Simulation summary

compound & space group & case & method & remark & average volume per atom [Å3/atom] & lab value \\
\hline
CdZn$_3$SiO$_6$ & R3m & - & DFT (r2SCAN) & - & 11.4 & - \\
Pt$_5$Zn$_3$ & Cmmm & - & DFT (r2SCAN) & - & 14.6 & - \\
ZrSn$_2$S$_2$Se$_4$ & Cm & under 4 GPa & r2SCAN+D3(BJ) & - & 22.9 & - \\
Mg2Pb2SSe3 & P3m1 & - & DFT (r2SCAN) & - & 31.1 & - \\
Cu$_2$CaSiS$_3$Se & Cm & - & MACE-MPA-0 (machine-learned potential) & - & 20.7 & - \\
In$_4$GaB$_2$P$_7$ & Imm2 & - & DFT (PBEsol) & - & 19.9 & - \\
InAl$_5$P$_2$As$_4$ & P3m1 & under 1 GPa & DFT-LDA & - & 22.2 & - \\
ZrAuIn & F-43m & - & PET-OMAD-S (machine-learned potential) & - & 22.0 & - \\
HgPbF$_6$ & R$\bar{3}$ & - & DFT (r2SCAN) & - & 16.0 & - \\
Rh$_7$Sn$_3$ & C2/m & under 9 GPa & PET-MAD-S 1.6 (machine-learned potential) & - & 14.8 & - \\
SnTe2 & P-6m2 & - & rev-vdW-DF2 & - & 31.4 & - \\
Yb2Sc2O & P4/mmm & at 8 GPa & MACE-MPA-0 (machine-learned potential) & - & 20.1 & - \\
NiAu$_3$ & I4/mmm & - & EAM (force field) & - & 15.6 & - \\
HfPdBi & P-62m & - & TM & - & 20.4 & - \\
B1 YN & - & -0.8% equibiaxial strain in (110) & MACE-MPA-0+D3(BJ) (machine-learned potential) & - & 14.3 & unstrained YN (Fm-3m): volume = 14.65 Å³/atom (diffraction) \\
NbFe$_2$ & Fd$\bar{3}$m & - & DFT-LDA & doubtful & 12.1 & - \\
C$_{20}$H$_{10}$N$_4$Se$_2$ & P$\bar{1}$ & - & rVV10 & - & 11.0 & - \\
GeIrF$_6$ & R$\bar{3}$ & - & DFT (r2SCAN) & - & 12.8 & - \\
Mg2CdI6 & C2/m & at 8 GPa & MACE-MPA-0+D3(BJ) (machine-learned potential) & - & 27.6 & - \\
Sb$_2$InSn & P4/mmm & -2% equibiaxial strain in (001) & r2SCAN+D3(BJ) & - & 27.0 & - \\
Hf$_2$GaC & R3m & under 8 GPa & DFT (PBEsol) & - & 15.2 & - \\
Na3LuCl6 & R-3 & - & DFT-LDA & - & 24.1 & - \\
CrInTe$_4$ & P2/m & - & DFT (PBEsol) & - & 27.2 & - \\
InGaSTe & Ima2 & at 4.5 GPa & PET-OMat-S (machine-learned potential) & - & 24.3 & - \\
Fe$_2$Pd$_8$Ni & C2/m & - & MACE-MPA-0 (machine-learned potential) & - & 14.6 & - \\
TiMo$_4$ & C2/m & +2% equibiaxial strain in (010) & DFT (PBEsol) & - & 15.6 & - \\
TiNb$_3$Se$_8$ & P$\bar{3}$m1 & - & DFT-LDA & - & 20.1 & - \\
Ba$_2$CaNbS$_6$ & C2/m & - & PET-OMat-S (machine-learned potential) & - & 26.3 & - \\
W3S2Se2Te2 & P3m1 & -3% biaxial strain in the (0001) plane & rev-vdW-DF2 & - & 20.8 & - \\
ScV$_2$B$_6$ & P6/mmm & 50% unlike-species pairs, P6/mmm ordering & AM05 & - & 8.3 & - \\
MgPt$_4$Zn$_3$ & I4/mmm & +1.2% equibiaxial strain in (100) & DFT (PBEsol) & - & 14.4 & - \\
hexagonal InGaO$_3$ & P6$_3$/mmc & - & SevenNet-l3i5 (machine-learned potential) & - & 12.0 & volume = 11.42 Å³/atom (diffraction) \\